First-principles data

With B3PW91, we obtain for neutral Al on the In site (site 2 of 3) in monoclinic Sc4In3AlN8 (No. 6) (32-site supercell) a calculated widest gap near the Fermi level of 2.546 eV and a calculated gap between filled and empty levels of 2.546 eV.

With r²SCAN, we obtain for As at the Sn position (site 2 of 2) in trigonal SnSi3 (No. 156) (sublattice concentration 1/8) a substitution energy of 0.1 eV.

With PET-MAD-S 1.6 (machine-learned potential), we obtain for neutral La on the Ru site in tetragonal LaRuRhAs2 (No. 119) (25-atom simulation cell, with respect to the elemental phases) a defect formation energy of 1.2 eV.

With PET-OMat-S+D3(BJ) (machine-learned potential), we obtain for P at the Te position in orthorhombic Rb2ZnTe2 (No. 72) (sublattice concentration 1/12) a substitution energy of 1.9 eV.

With r2SCAN+rVV10, we obtain for Co3Cu2 (R-3m) a density of states within about 0.2 eV of the Fermi level of 0.558 states/eV per atom, a spin polarisation near the Fermi level of -51.61 % and a largest spin moment on one atom of 1.906 μB.

Calculations on Hg substituting for Ag in α-AgGaO2 (R-3m) (7.69% Hg) with WC yield a calculated widest gap near the Fermi level of 0.558 eV and a calculated gap between filled and empty levels of 0.000 eV. Experimentally, undoped AgGaO2 (R-3m) has an optical gap of 2.38 eV (optical onset).

Calculations on tetragonal AgCuIn2S4 (No. 121) with r2SCANh yield a calculated band gap of 1.0 eV.

Calculations on monoclinic HfLiAu3Hg (No. 8) with GGA-PBEsol yield an energy of formation of -0.4 eV/atom.

With GGA-PBEsol, we obtain for trigonal Au3Ag2In4 (No. 156) a volume of 22 Å³/atom.

With LDA, we obtain for SiSTe (P21/c) a volume of 27 Å³/atom.

With SCAN+rVV10, we obtain for tetragonal ScNbGe (No. 129) a density of states within about 0.2 eV of the Fermi level of 0.950 states/eV per atom.

With LDA, we obtain for the (100) surface of In2GaP2Sb (I-4m2) (8.4 Å film) an ionization energy of 4.7 eV.